## LaSc₃O₆ (R3, no. 146)
r2SCAN results
shear modulus (VRH average): 74.00 GPa
E_Hill: 192.3 GPa
E_mix (ref. La₂O₃ and Sc₂O₃, both R-3c): -1.797 meV atom⁻¹
isotropic Poisson ratio (VRH): 0.300
longitudinal sound velocity v_l (polycrystalline): 7.340 km/s
transverse acoustic velocity v_T in polycrystalline form: 3.926 km/s

## ordered Zn₀.₇₅Cd₀.₂₅S₀.₂₅Se₀.₅Te₀.₂₅ (Pm, no. 6)
PET-OMAD-S (machine-learned potential) results
shear modulus (VRH average): 22.61 GPa
E_Hill: 59.91 GPa
ω_max(Γ) of the simulation cell: 272.0 1/cm
E_mix (ref. Cd₄SSe₂Te and Zn₄SSe₂Te, both Amm2): 16.52 meV atom⁻¹
isotropic Poisson ratio (VRH): 0.325
longitudinal sound velocity v_l (polycrystalline): 4.037 km/s

## ceria (CeO2) (Fm-3m)
PBEsol results
shear modulus (VRH average): 80.56 GPa
E_Hill: 212.1 GPa
elastic stiffness coefficient c11: 357.7 GPa
elastic stiffness coefficient c12: 110.3 GPa
elastic stiffness coefficient c44: 60.07 GPa
isotropic Poisson ratio (VRH): 0.317
measured: shear modulus 82.7 GPa (cubic fluorite, ceramic, ultrasonic shear sound speed and XRD density), Young's modulus 215 GPa (polycrystal, nanoindentation), C11 403 GPa (Brillouin scattering), C12 105 GPa (Brillouin scattering), C44 60 GPa (Brillouin scattering), Poisson's ratio 0.311 (cubic)

## TaVGe (P-62m, no. 189)
SevenNet-l3i5 (machine-learned potential) results
shear modulus (VRH average): 52.65 GPa
E_Hill: 142.9 GPa
elastic stiffness coefficient c11: 227.5 GPa
elastic stiffness coefficient c12: 131.9 GPa
elastic stiffness coefficient c13: 143.5 GPa
elastic stiffness coefficient c33: 202.8 GPa

## Na₅AuBr₂Cl₂ (C2/m, no. 12)
PET-MAD-S 1.6 (machine-learned potential) results
shear modulus (VRH average): 13.29 GPa
E_Hill: 33.49 GPa
ω_max(Γ) of the simulation cell: 193.7 1/cm
E_mix (ref. Na₅AuCl₄ and Na₅AuBr₄, both C2/m): 3.656 meV atom⁻¹
isotropic Poisson ratio (VRH): 0.260
longitudinal sound velocity v_l (polycrystalline): 3.339 km/s

## Cs2N3Br (P4/mbm)
MACE-MPA-0 (machine-learned potential) results
shear modulus (VRH average): 6.03 GPa
E_Hill: 15.70 GPa
elastic stiffness coefficient c11: 25.08 GPa
elastic stiffness coefficient c12: 14.74 GPa
elastic stiffness coefficient c13: 3.99 GPa
elastic stiffness coefficient c33: 24.38 GPa

## Li₂ScInTe₄ (Fdd2, no. 43)
PBEsol results
shear modulus (VRH average): 20.16 GPa
E_Hill: 52.46 GPa
ω_max(Γ) of the simulation cell: 292.4 1/cm
E_mix (ref. LiScTe₂ and LiInTe₂, both Pnnm): 12.28 meV atom⁻¹
isotropic Poisson ratio (VRH): 0.301
longitudinal sound velocity v_l (polycrystalline): 3.572 km/s

## Pb₃S₂Se (P2₁/m, no. 11)
PBEsol results
remark: doubtful: it relaxed to a cell whose proportions differ from the given one's by over 8%
shear modulus (VRH average): 30.90 GPa
E_Hill: 78.58 GPa
isotropic Poisson ratio (VRH): 0.271
longitudinal sound velocity v_l (polycrystalline): 3.523 km/s
transverse acoustic velocity v_T in polycrystalline form: 1.974 km/s

## ordered In₀.₈Ga₀.₂N (Imm2, no. 44)
PBEsol results
shear modulus (VRH average): 59.80 GPa
E_Hill: 157.4 GPa
isotropic Poisson ratio (VRH): 0.317
empirically predicted hardness H_V: 9.029 GPa
longitudinal sound velocity v_l (polycrystalline): 5.716 km/s
transverse acoustic velocity v_T in polycrystalline form: 2.962 km/s

## FePt2Au (P4/mmm)
PET-OMat-S (machine-learned potential) results
shear modulus (VRH average): 52.00 GPa
E_Hill: 141.3 GPa
elastic stiffness coefficient c11: 259.9 GPa
elastic stiffness coefficient c12: 93.45 GPa
elastic stiffness coefficient c13: 141.5 GPa
elastic stiffness coefficient c33: 226.6 GPa

## ordered Mg₀.₂Cd₀.₆Zn₀.₂S₀.₆Se₀.₄ (Cm, no. 8)
PET-OMAD-S (machine-learned potential) results
shear modulus (VRH average): 18.11 GPa
E_Hill: 49.14 GPa
ω_max(Γ) of the simulation cell: 334.8 1/cm
E_mix (ref. Cd₄ZnS₃Se₂ and Mg₄ZnS₃Se₂, both Cm): 8.362 meV atom⁻¹
isotropic Poisson ratio (VRH): 0.357
longitudinal sound velocity v_l (polycrystalline): 4.187 km/s

## AgCuGa₂Se₄ (Amm2, no. 38)
PBEsol results
shear modulus (VRH average): 21.97 GPa
E_Hill: 59.20 GPa
ω_max(Γ) of the simulation cell: 255.2 1/cm
isotropic Poisson ratio (VRH): 0.347
longitudinal sound velocity v_l (polycrystalline): 4.065 km/s
transverse acoustic velocity v_T in polycrystalline form: 1.966 km/s